DFT results

| Compound | Symmetry | System | Functional | Remark | Result | observed |
|---|---|---|---|---|---|---|
| orthorhombic LaY2S4 | Cmcm | (0 2 3)-oriented surface | DFT (r2SCAN) | - | work function 3.5 eV | - |
| orthorhombic TiSn7O16 | Immm | - | hybrid DFT (HSE06) | - | theoretical band gap 3.4 eV | - |
| orthorhombic La2RhO4 | Cmce | - | DFT (r2SCAN) | - | theoretical least direct gap 0.57 eV | - |
| Tl2TiO3 | Cmcm | - | r2SCANh | - | formation energy -2.0 eV per atom | - |
| rock-salt PbSe | Fm-3m | - | vdW-DF3-opt2 | - | volume 29 Å³ per atom | volume 28.67 Å³/atom (298 K, diffraction) |
| La3ScO | Pm-3m | (111) surface | r2SCAN+rVV10 | - | surface energy 1.2 J/m² | - |
| tetragonal BaTi4Tc6As2 | P4/mmm | - | a learned potential, on a structure that the potential relaxed and DFT didn't | - | volume by a learned potential, on a structure that it relaxed and DFT didn't 17.38 Å³ per atom; formation energy by a learned potential, on a structure that it relaxed and DFT didn't -0.418 eV per atom; energy above rivals by a learned potential, on a structure that it relaxed and DFT didn't 211 meV per atom | - |
| monoclinic Sr4Sn2RuO10 | P21/c | (1 0 0)-oriented surface | DFT (r2SCAN) | on (100), with the saddle 1.01 eV below the gas | barrier to splitting gaseous H2O in r2SCAN 0.00 eV | - |
| tetragonal Ba3LaZr4Sb4 | P4/nmm | - | DFT (r2SCAN) | the magnetic order is undecided | magnetic moment 0.1 μB per atom | - |
| tetragonal strontium tungstate (SrWO4) | P4/nbm | - | DFT (r2SCAN) | - | volume 15 Å³ per atom | - |
| NiTi9O15 | P-1 | neutral O vacancy, O-rich | DFT (r2SCAN) | - | formation energy 5.1 eV | - |
| Pb2CuBS4 | I-4 | (110) surface | DFT (r2SCAN) | perhaps lowered by a distortion | surface energy 0.2 J/m² | - |
| monoclinic RbAl6Si2F27 | C2 | - | DFT (r2SCAN) | - | shear modulus 37 GPa; Young's modulus 86 GPa | - |
| orthorhombic CaTi4SiN3 | Pmma | - | DFT (r2SCAN) | - | volume 15 Å³ per atom | - |
| tetragonal HoPaO4 | I41/amd | - | DFT (r2SCAN) | - | volume 13 Å³ per atom | - |
| tetragonal Ta4WC4 | P4/nmm | - | DFT (r2SCAN) | - | density 15.07 g/cm³; energy above competing phases 1 meV/atom; cohesive energy 8.42 eV/atom; states at Fermi level 0.44 per eV per atom | - |